First-principles data

Sr$_3$Ru$_2$O$_7$ (I4/mmm) was studied in r²SCAN, where its density equals 6.08 g/cm3, its formation energy with respect to competing phases equals 6 meV per atom, its cohesion energy equals 5.38 eV atom⁻¹ and its N(E$_F$) equals 0.18 per eV per atom.

CaZn$_2$F$_6$ (Pbcn) (ion: Mn2+) was studied in r2SCAN+U, scaled to measurement, where its Mn²⁺ emission energy (r2SCAN+U) equals 2.075 eV.

Within an optimally tuned hybrid with spin-orbit coupling, Ba$_3$SrSn$_2$O$_6$ (P$\bar{3}$m1) is found to have a calculated band-gap energy of 3.26 eV.

Within DD-RSH-CAM with spin-orbit coupling, AgC$_4$N$_3$ (Ima2) is found to have a calculated band-gap energy of 6.25 eV.

Mn4Co8Ga3Ge (R-3m) was studied in r²SCAN, where its density equals 8.83 g/cm3, its formation energy with respect to competing phases equals 1 meV per atom, its cohesion energy equals 4.18 eV atom⁻¹ and its N(E$_F$) equals 0.53 per eV per atom.

Within r2SCAN+U, Sr$_{23}$Ni$_{24}$TiO$_{72}$ (P1) is found to have an E$_{form}$ of -1.86 eV atom⁻¹.

Within r2SCAN+rVV10, Na2AgAlP2 (Ibam) is found to have an E$_{form}$ of -0.54 eV atom⁻¹.

the (100) Sc$_6$In$_2$O surface (Fm$\bar{3}$m) was studied in r²SCAN, where its adsorption energy of intact N$_2$ (r²SCAN) equals -4.70 eV.

CsLiCdTe$_2$ (I$\bar{4}$m2) was studied in HSE, where its calculated minimum direct band gap equals 2.38 eV, its calculated band gap with SOC equals 2.10 eV, its density equals 4.87 g/cm3 and its formation energy with respect to competing phases equals -38 meV per atom.

Within r2SCAN+rVV10, the (021) ZrNb$_2$C surface (Cmmm) is found to have a work function of 4.29 eV.

Within r²SCAN, Ni13Zn3 (Amm2) is found to have a shear modulus μ of 83 GPa and a tensile modulus of 219 GPa.

Within r2SCAN+rVV10, NbMo$_2$Ga$_2$ (P4/mbm) is found to have an E$_{form}$ of -0.16 eV atom⁻¹.

the (131) Li$_2$RuO$_3$ surface (C2/m) was studied in r²SCAN, where its E$_{surf}$ equals 1.02 J/m².

Within r2SCAN+rVV10, the (0001) InGeTe surface (R$\bar{3}$m) is found to have an E$_{surf}$ of 0.13 J/m².

Ba$_5$Sb$_2$O$_2$ (P4/mmm) was studied in r2SCAN, without spin-orbit coupling, over all directions, where its average electron effective mass equals 0.31 mₑ.

Within HSE, La$_3$Bi$_3$O$_{11}$ (Pn$\bar{3}$) is found to have a net magnetic moment μ of 0.00 μ_B/atom.

Pd$_3$AuPb$_2$Bi$_2$ (Cm) was studied in r²SCAN, where its mean atomic volume equals 21.9 Å³ per atom.

the (111) PbPo$_2$ surface (I4/mcm) was studied in r2SCAN+rVV10, where its E$_{surf}$ equals 0.37 J/m².

The (100) surface of SrMnN2 (P21/c) was studied in r²SCAN, where its work function equals 2.13 eV.

SrLaScO$_4$ (Cmc2$_1$) was studied in PBEsol ΔSCF, scaled to measurement, where its estimated position of the lowest-energy 4f–5d absorption of trivalent cerium equals 3.46 eV.

Within r2SCANh, Mg8Ga16Si7CAs32 (I-42m) is found to have a calculated band gap with SOC of 1.51 eV, a density of 4.49 g/cm3 and a formation energy with respect to competing phases of 70 meV per atom.

Within the study of a defect (r2SCAN+rVV10, against HSE06's band edges), Pt$_{\mathrm{Al}}$ in ordered In$_{0.25}$Al$_{0.75}$Sb (P$\bar{4}$3m) is found to have a defect formation energy E$_f$ (E$_F$ at midgap, most favorable chemical potentials) of 2.80 eV.

Sc$_2$TiPt$_3$ (P4/mmm) was studied in GGA-PBEsol, where its net magnetic moment μ equals 0.00 μ_B/atom.

Within r²SCAN, La$_3$Si$_4$ (Immm) is found to have a shear modulus μ of 49 GPa and a tensile modulus of 121 GPa.